First-principles data

Boltzmann equation in r2SCAN predicts that SrGe4O9 in P321, No. 150 has a fraction of the phonon thermal conductivity carried by interband tunneling at 300 K (r2SCAN BTE) of 29.26 % and a mean relative phonon linewidth at 300 K (BTE, r2SCAN) of 2.09 %.
r2SCAN+rVV10 gives the (102) Ag2CuSbTe4 surface in I-42m, No. 121 a γ_surf of 0.3 J m⁻².
r2SCAN+rVV10 gives the (001) surface of stannite Cu2HgSiTe4 in I-42m a γ_surf of 0.5 J m⁻².
r2SCAN predicts that Na2Ta4O11 in R-3c, No. 167 has a volume of 12 A^3/atom. In the lab, it shows a volume of 11.92 Å³/atom (293 K, diffraction).
r2SCAN gives CsAlF4 in P-62m a clamped-ion permittivity ε∞ computed with the r2SCAN functional of 2.11.
r2SCAN gives BaTa2O6 in Pbam, No. 55 a G-modulus of 70 GPa and a Young's modulus of 180 GPa.
DD-r2SCANH with spin-orbit coupling gives BaZn2Si2O7 in Cmcm, No. 63 a bandgap difference (lowest direct − fundamental, DD-r2SCANH) of 0.17 eV.
isotropic Eliashberg theory in r2SCAN predicts that In2Zr5N3 in R-3m, No. 166 has a Tc obtained from the isotropic Eliashberg equations with the r²SCAN functional of 1.5 K.
r2SCAN+rVV10 gives the (10-13) surface of GeSiTe3 in P-31m an E_vac − EF of 4.9 eV.
r2SCAN predicts that the (001) Li6Sr5 surface in Cmmm, No. 65 has a γ_surf of 0.4 J m⁻².
r2SCAN+U+rVV10 predicts that rhombohedral BiFeO3 in R3c (remark: without LO-TO splitting) has a highest optical phonon frequency at Γ of 663 1/cm. Experimentally, it has a highest zone-centre phonon of 525 cm⁻¹ (rhombohedral R3c, bulk sample, E mode, Raman spectroscopy).
HSE06 gives cubic BaRuO3 a computed E_gap of 0.0 eV.
r2SCAN gives the (10-11) surface of MgInGaO4 in R3m a γ_surf of 1.2 J m⁻².
HSE06 gives delafossite CuInO2 in R-3m, No. 166 an a-axis lattice thermal conductivity at 300 K (BTE, HSE06) of 26.80 W/m·K, a HSE06 phonon thermal conductivity in the b direction at 300 K from Boltzmann transport theory of 26.80 W/m·K, a phonon thermal conductivity along c at 300 K from Boltzmann transport calculations with the HSE06 hybrid functional of 41.89 W/m·K, a cutoff MFP giving half of the total lattice thermal conductivity at 300 K by the BTE with the HSE06 hybrid functional of 182.3 nm, an average lattice thermal conductivity without isotope scattering at 300 K from the Boltzmann transport equation using HSE06 of 32.52 W/m·K and a 4ph share of the total scattering rate of heat-carrying phonons at 300 K (HSE06 phonon BTE) of 7.8 %.
r2SCAN predicts that Sr3InIrO6 in R-3c, No. 167 has a net magnetization of 0.0 μ_B/atom.
r2SCAN+rVV10 predicts that BaY2Se4 in Pnma, No. 62 has a bulk modulus B of 57 GPa.